Calculated properties

PBEsol gives ScZn2Te3F (space group P-6m2) an a of 3.930 angstrom, a c-axis length of 10.79 angstrom, a density ρ of 6.640 g/cm³ and a mean nearest-neighbour distance of 2.642 angstrom. PBEsol predicts that ZrCu2Hg (space group Fm-3m) has a DOS within ~0.2 eV of E_F of 0.349 states/eV per atom and an avg. Fermi velocity v_F of 5.563 10⁵ m/s. WC gives AgFeO2 (space group R-3m) (uniaxial [1-100] strain of +4.5%, laterally clamped) a magnetization M of 0.3 μB per atom. PBE gives MoTaCSi (space group R3m) an average volume per atom of 14 Å^3/atom. AM05 gives ZrSn3S8 (space group R-3m) an electron effective mass of 0.48 m_e. PBE0@PBE predicts that CdZnSSe (space group Pmm2) has a calculated E_g of 2.5 eV. In the lab, Cd0.5Zn0.5S0.5Se0.5 (wurtzite, P63mc) shows a band gap of 2.43 eV (film, 300 K, optical transmission). PBEsol gives Mg2InGa3O8 (space group R-3m) ((0001) plane strained biaxially by -1.6%) a ΔE vs. the undeformed cell of 6.252 meV/atom and a mean in-plane normal stress in the tension-positive convention of -5.482 GPa. r2SCAN+rVV10 predicts that an atomically thin sheet of GeSc2Se4 (in-plane strain: +0.75%, biaxial) has a mean nearest-neighbour distance of 2.633 angstrom, a vertical distance between the top and bottom atoms of 10.49 angstrom, a distance from germanium to the closest atom in its first coordination shell of 2.593 angstrom and a maximum first-shell Ge–neighbour separation r_max of 2.593 angstrom.